Compound & Space group & System & Theory & Cell volume per atom [Å^3/atom] & experiment \\
\hline
hcp Pt & P63/mmc & - & DFT-PBEsol & 15.1 & Pt (Fm-3m): volume = 15.08 Å³/atom (diffraction) \\
WAu$_{8}$SSe$_{6}$ & P3m1, No. 156 & - & rVV10 & 25.1 & - \\
Bi$_{5}$ZrGd$_{3}$ & P6$_{3}$/mcm, No. 193 & - & PBE+U & 29.0 & - \\
Li & Fm-3m & +1% biaxial strain in the (111) plane & DFT-PBE & 21.1 & unstrained Li (Fm-3m): volume = 21.35 Å³/atom (diffraction) \\
V2AlC MAX phase & P63/mmc & +2% biaxial strain in the (0001) plane & DFT-PBEsol & 12.1 & - \\
ordered MnSn$_{1.5}$Ge$_{0.5}$ & I4$_{1}$/amd, No. 141 & - & DFT-PBE & 21.1 & - \\
NbN & P63mc & - & PET-MAD-S 1.6 (machine-learned potential) & 13.1 & NbN (Fm-3m): volume = 10.52 Å³/atom (diffraction) \\
SnTiSr$_{2}$O$_{6}$ & Fm$\bar{3}$m, No. 225 & - & AM05 & 12.8 & - \\